lithium aluminum telluride (No. 38); DFT (LDA); volume: 25.0 Å³ per atom
silver; GFN1-xTB (tight binding); volume: 18.9 Å³ per atom [experiment: volume 17.06 Å³/atom (diffraction)]
TbFe4C4 (P42/nmc); DFT-PBE; volume: 9.1 Å³ per atom
beta-silicon nitride, +0.75% uniaxial strain along [0001]; DFT-PBE; volume: 10.7 Å³ per atom [experiment: unstrained Si3N4 (P63/m): volume 10.40 Å³/atom (295 K, diffraction)]
A15 GaNb3, -3% uniaxial strain along [001]; PET-OMAD-S (machine-learned potential); volume: 16.6 Å³ per atom [experiment: unstrained GaNb3 (Pm-3n): volume 17.21 Å³/atom (diffraction)]
KLaO6Zr2 (No. 123); DFT-PBEsol; volume: 13.9 Å³ per atom
HfPtSe6Sn (No. 156), -1% uniaxial strain along [1-100]; SevenNet-0+D3(BJ) (machine-learned potential); volume: 23.4 Å³ per atom
In3BN4 (P3m1); DFT-PBEsol; volume: 13.1 Å³ per atom
PdPtTe2 (No. 164), +1.2% uniaxial strain along [1-100]; PET-OMAD-S (machine-learned potential); volume: 21.4 Å³ per atom
Ge3Sn (No. 164), +1.6% biaxial strain in the (0001) plane; DFT (r2SCAN); volume: 26.5 Å³ per atom
TiHf2NbO8 (Cmm2); DFT (r2SCAN); volume: 11.8 Å³ per atom
MgO4Zn3 (No. 8), at 5 GPa; revPBE; volume: 12.2 Å³ per atom
MoReTe4 (P-6m2), at 4 GPa; rev-vdW-DF2; volume: 23.5 Å³ per atom
Ruddlesden-Popper Ba2O4Ru; SevenNet-l3i5 (machine-learned potential); volume: 15.9 Å³ per atom
gold dioxide (No. 69); r2SCAN+rVV10; volume: 15.6 Å³ per atom
SSn3Te7W (No. 6); r2SCAN+rVV10; volume: 30.4 Å³ per atom
Mo3S8W (No. 25), +2% biaxial strain in the (010) plane; rev-vdW-DF2; volume: 18.5 Å³ per atom
Al3GaO6 (No. 146), +3% uniaxial strain along [0001]; PET-MAD-S 1.6 (machine-learned potential); volume: 9.0 Å³ per atom
Al4C5HfZr (No. 160), -0.75% biaxial strain in the (0001) plane; DFT (r2SCAN); volume: 11.7 Å³ per atom
SiGe7 (Pmm2); DFT (LDA); volume: 21.5 Å³ per atom
HgZnS2 (R3m), +1% biaxial strain in the (0001) plane; PBE+D3(BJ); volume: 22.8 Å³ per atom
AlN2P (No. 187); DFT (LDA); volume: 11.9 Å³ per atom
AsIn3NP (No. 156); DFT (r2SCAN); volume: 23.0 Å³ per atom
Cu4HN (No. 215); DFT-PBEsol; volume: 10.6 Å³ per atom
CdF2 (P42/mnm); PET-OMAD-S (machine-learned potential); volume: 15.3 Å³ per atom [experiment: CdF2 (Fm-3m): volume 13.03 Å³/atom (diffraction)]
Tb4CoSb9 (C2/m); DFT-PBE; volume: 26.4 Å³ per atom
Zn4SSeTe2 (Pm), at 1.5 GPa; MACE-MPA-0 (machine-learned potential); volume: 24.9 Å³ per atom
As2CaCd2 (No. 164); PBE+D3(BJ); volume: 23.6 Å³ per atom [experiment: volume 23.99 Å³/atom (diffraction)]
GeSnTe4 (No. 36), +0.75% biaxial strain in the (010) plane; DFT (LDA); volume: 29.6 Å³ per atom
CrB-type CuZr; DFT (r2SCAN); volume: 17.4 Å³ per atom
AsMnRu (No. 189); SevenNet-0 (machine-learned potential); volume: 14.9 Å³ per atom [experiment: volume 14.76 Å³/atom (diffraction)]
paraelectric lithium tantalate, +3% biaxial strain in the (0001) plane; DFT-PBEsol; volume: 11.1 Å³ per atom [experiment: unstrained LiTaO3 (R3c): volume 10.57 Å³/atom (293 K, diffraction)]